Calculations on CoCuAl2 (space group P4/mmm, no. 123) with r2SCAN yield a mean density of states in a window of roughly ±0.2 eV centred on E_F of 0.507 states/eV per atom and a mean Fermi speed of 4.666 10⁵ m/s.
Calculations on mu-Nb6Fe7 (space group R-3m) (+1% biaxial strain in the (0001) plane) with PBE yield a cell volume per atom of 14 Å³/atom.
With PBE+D3, we obtain for RbPbI2Br (space group P4/mmm) (at 2 GPa) a cell volume per atom of 44 Å³/atom.
Calculations on NaLi2CuS2 (space group P-6m2, no. 187) with PBEsol yield a directionally averaged hole effective mass (harmonic mean) of 0.569 mₑ.
With PBE+U, we obtain for CsRbVF7 (space group Pmmn) a net spin moment of 0.0 μB/atom.
Calculations on Fe3CoPd2 (space group P3m1, no. 156) with PBE yield a mean density of states in a window of roughly ±0.2 eV centred on E_F of 1.080 states/eV per atom, a spin polarization near E_F of -62.77 % and a maximum site-projected spin moment of 2.730 μ_B.
With PBE+D4, we obtain for Na2HOI (space group Pnma) (remark: doubtful: it includes the strain energy of another functional's geometry) a ΔE_f of -1.4 eV per atom.
With rev-vdW-DF2, we obtain for Cd2SeS (space group P-4m2) a G_H of 14.45 GPa, a Young's modulus E in the Hill approximation of 39.63 GPa, an elastic modulus C11 of 75.86 GPa, an elastic modulus C12 of 32.63 GPa and an elastic modulus C13 of 46.00 GPa.
When Nb2O5 (C2/c) at ambient pressure is measured, the volume is 11.91 Å³/atom (diffraction). Calculations on niobium pentoxide (space group I4/mmm, no. 139) (at 7.5 GPa) with PBEsol yield a cell volume per atom of 18 Å³/atom.
With MACE-MPA-0+D3(BJ) (machine-learned potential), we obtain for V2Mo2O11 (space group R-3m, no. 166) an elastic modulus C44 of 18.08 GPa and a Poisson's ratio (Hill) of 0.245.
With PBEsol, we obtain for Hf4C3Si (space group P63/mmc, no. 194) a ΔE_f of -1.0 eV per atom.
With MACE-MPA-0 (machine-learned potential), we obtain for CaTi2Pb2 (space group P4/nmm, no. 129) (remark: doubtful: it relaxed to a cell whose proportions differ from the given one's by over 8%) a ΔE_f of 0.1 eV per atom.
In experiments on OsSb2 (Pnnm), the band gap is 0.2 eV. Calculations on osmium diantimonide (space group Pnnm, no. 58) with WC yield a calculated energy band gap of 0.3 eV.
Calculations on Pt3PdGe2Si2 (space group Pm) (+1.6% uniaxial strain along [001]) with r2SCAN yield a mean density of states in a window of roughly ±0.2 eV centred on E_F of 0.245 states/eV per atom, an E_strained − E_unstrained of 1.937 meV/atom and a uniaxial tensile stress (negative in compression) of 2.576 GPa.
With PBE+rVV10L, we obtain for ordered Si0.125Ge0.875 (space group Cm, no. 8) a mean density of states in a window of roughly ±0.2 eV centred on E_F of 0.027 states/eV per atom.
Calculations on GaBP2 (space group R3m, no. 160) (-3% biaxial strain in the (0001) plane) with PET-OMat-S+D3(BJ) (machine-learned potential) yield an E_strained − E_unstrained of 19.42 meV/atom and a mean in-plane stress σ_∥ (positive = tensile) of -7.116 GPa.
With r2SCAN, we obtain for V2WC3 (space group P-62c, no. 190) (on the lattice of V2WN3) a mean density of states in a window of roughly ±0.4 eV centred on E_F of 0.699 states/eV per atom.
As measured, CuBiTe2 (phase not stated) has a formation enthalpy of -61.3 kJ/mol (298 K, EMF). Calculations on CuBiTe2 (space group R3m, no. 160) with PBE yield a ΔE_f of 0.0 eV per atom.
When unstrained CdSe (P63mc) is measured, the electron mass is 0.13 m_e (mean value). With r2SCAN, we obtain for hexagonal cadmium selenide (+2.4% biaxial strain in the (0001) plane) an electron band mass of 0.09 mₑ.
Calculations on GeSb2Se4 (space group I-4m2, no. 119) with PBE (remark: doubtful: it includes the strain energy of another functional's geometry) yield a ΔE_f of -0.2 eV per atom.
With PBE, we obtain for GeTiO4 (space group P-421m, no. 113) (-0.8% biaxial strain in the (001) plane) an electron band mass of 1.46 mₑ.
In the lab, unstrained MnPS3 (monoclinic, C2/m) shows an optical gap of 3.0 eV. With rev-vdW-DF2, we obtain for manganese phosphorus trisulfide (space group C2/m, no. 12) (-1.5% uniaxial strain along [010]) a calculated energy band gap of 0.9 eV.
With PBE, we obtain for Zr2HfS6 (space group P-3m1) a ΔE_f of -1.3 eV per atom.
With PBE+U, we obtain for Mg2NiV2O8 (space group Cmce, no. 64) a ΔE_f of -2.5 eV per atom.